rev-vdW-DF2 gives BiGaSe2Te (space group P3m1) (+1.6% biaxial strain in the (0001) plane) a calculated E_gap of 0.00 eV.
r²SCAN gives Sn3Sb4 (space group P-43m) (at 2 GPa) (remark: doubtful: the gap is so narrow that the bands may be crossed or inverted) a calculated E_gap of 0.02 eV.
r²SCAN gives In3Ni2 (space group P-3m1) (+0.75% uniaxial strain along [11-20]) a calculated E_gap of 0.00 eV.
HSE gives MgPb2ZnTe4 (space group I-4) a calculated E_gap of 1.39 eV.
DFT-LDA gives Mn3LiC (space group Pm-3m) a calculated E_gap of 0.00 eV.
HSE predicts that VTiSTe3 (space group P3m1) (on the lattice of TiTaSTe3) has a calculated E_gap of 0.00 eV.
PBEsol+DMFT gives VTa2O6 (space group P4_2/mnm) (+2% biaxial strain in the (001) plane) (remark: not the ground state) a calculated E_gap of 2.31 eV.
HISS+SOC predicts that Zn4RuY (space group F-43m) has a calculated E_gap of 0.00 eV.
PBEsol+DMFT predicts that VTaSSe3 (space group P3m1) has a calculated E_gap of 0.00 eV.
HSE06+D3(BJ) gives C2H2Cl4 (space group P2_1/c) (at 2 GPa) a calculated E_gap of 6.51 eV.
BEEF-vdW predicts that Au2Te2Se (space group C2/m) has a calculated E_gap of 0.00 eV.
DFT-LDA predicts that Ti4CoNi3Si4 (space group Pm) (-3% uniaxial strain along [010]) has a calculated E_gap of 0.00 eV.
TASK predicts that GaInCu2S4 (space group I-42m) (at 4.5 GPa) has a calculated E_gap of 1.37 eV.
HISS+SOC gives W3B4 (space group Immm) a calculated E_gap of 0.00 eV.
DD-PBE0 gives ZnO2 (space group Pa-3) (+1% uniaxial strain along [110]) a calculated E_gap of 4.96 eV. Experiment gives ZnO2 (Pa-3) a band gap of 4.6 eV (nanostructure, optical absorption).
GGA-PBEsol predicts that MnZn2PN4 (space group Amm2) (remark: doubtful: the gap is so narrow that the bands may be crossed or inverted) has a calculated E_gap of 0.10 eV.